Computed values

Calculations on LaPdIn4 (#63) with DFT-r2SCAN yield a mean atomic volume of 24.1 A^3/atom. Calculations on BaLa2Mo2O3N4 (#139) with r2SCAN+rVV10 yield a mean atomic volume of 13.7 A^3/atom. Calculations on La2O2(CN2) (#164) with DFT-PBE yield a mean atomic volume of 16.8 A^3/atom. With DFT-r2SCAN, we obtain for HfNb4Be2P (I4/mcm) a mean atomic volume of 15.2 A^3/atom. With r2SCAN+rVV10, we obtain for TcBr3 (#59) a mean atomic volume of 27.3 A^3/atom. In experiments on it, the volume is 26.39 Å³/atom (149 K, diffraction). With r2SCAN+rVV10, we obtain for Y2Tc3NiSi4 (P-4m2) a mean atomic volume of 16.4 A^3/atom. With DFT-PBE, we obtain for Fe3O4Br (#9) a mean atomic volume of 21.5 A^3/atom. With DFT-r2SCAN, we obtain for belloite (Cu(OH)Cl) a mean atomic volume of 12.8 A^3/atom. Experimentally, it has a volume of 12.85 Å³/atom (diffraction).